Task: estimate the PBEsol result for BaCuTiH$_6$ in F-43m ([111] axis strained uniaxially by +1%) (remark: doubtful: the cells may differ in a second way, such as a distortion that only some of them made, so their differences needn't come from the stated change).
Answer: net moment 0.11 μB per atom

Q: What does PBEsol give for ZrTa$_2$Fe$_3$ in P4/mmm (alternating spin-up and spin-down (110) planes)?
A: The net moment is 0.00 μB per atom.

Task: estimate the HSE06 result for CdMnS2 in Cm (+1% biaxial strain in the (100) plane).
Answer: net moment 0.00 μB per atom

Task: estimate the r2SCAN+rVV10 result for FePd2PtNi4 in Pmmm (on the lattice of FeCo2PtNi4).
Answer: net moment 0.87 μB per atom

Task: estimate the DD-r2SCANH result for CsTlMnCl4Br2 in I-4m2.
Answer: net moment 0.33 μB per atom

Q: What does vdW-DF2 give for MnCu4Hg5 in P4/mmm (-2.4% biaxial strain in the (001) plane)?
A: The net moment is 0.37 μB per atom.

Q: What does HSE06 give for MgNiAg$_4$Si$_2$S$_8$ in Amm2?
A: The net moment is 0.12 μB per atom.

Task: estimate the PBEsol result for Cr$_5$Fe in Cmmm.
Answer: net moment 0.29 μB per atom

Q: What does r2SCAN give for Hf$_5$Os$_4$Co in P4/mmm (biaxial ε$_∥$ = -3%, (001) plane)?
A: The net moment is 0.13 μB per atom.

Task: estimate the PBEsol result for Sr2Ag2CoO2Se2 in I4/mmm.
Answer: net moment 0.26 μB per atom

Task: estimate the r2SCAN+D3(BJ)+SOC result for ReW$_3$S$_7$Te in P3m1.
Answer: net moment 0.05 μB per atom

Task: estimate the r2SCAN result for MnNiAg6 in I4/mmm (at 12 GPa).
Answer: net moment 0.00 μB per atom

Task: estimate the HSE06 result for RuAgF$_6$ in P-31c.
Answer: net moment 0.38 μB per atom

Task: estimate the HSE12s result for quaternary Heusler CrFeCoGe.
Answer: net moment 1.46 μB per atom
Experimentally, it has a saturation moment per atom of 0.7625 μB (polycrystal, 1.8 K, VSM).

Task: estimate the r2SCAN result for MnRu$_2$PtNi$_4$ in P4/mmm (fixed MnFe$_2$PtNi$_4$ cell).
Answer: net moment 1.18 μB per atom

Task: estimate the PBEsol result for U$_3$RuRh$_2$Sn$_3$ in P-6 (biaxial ε$_∥$ = +1%, (0001) plane).
Answer: net moment 0.61 μB per atom

Q: What does r2SCAN give for MnPtNi2 in P4/mmm?
A: The net moment is 1.36 μB per atom.

Task: estimate the BLYP result for Ag2CoGeSe4 in Pmn21 (remark: not the ground state).
Answer: net moment 0.35 μB per atom

Q: What does SOGGA give for L10 CoPt in P4/mmm?
A: The net moment is 1.08 μB per atom.
Experiment gives it a net moment of 1.2 μB/atom.

Q: What does optPBE-vdW give for KRuO3 in P21/c (-0.5% biaxial strain in the (001) plane)?
A: The net moment is 0.20 μB per atom.

Task: estimate the MS0 result for NbMnAl in P6$_3$/mmc (spin-polarized, FM).
Answer: net moment 0.83 μB per atom

Q: What does OFR2 give for TaIrNi2 in P4/mmm (on the lattice of TaCoNi2)?
A: The net moment is 0.00 μB per atom.

Task: estimate the r2SCAN result for MnPtZn$_2$ in P4/mmm (at 2.5 GPa).
Answer: net moment 0.97 μB per atom

Task: estimate the r2SCAN result for Zr$_2$MnPt$_9$ in P4/mmm.
Answer: net moment 0.41 μB per atom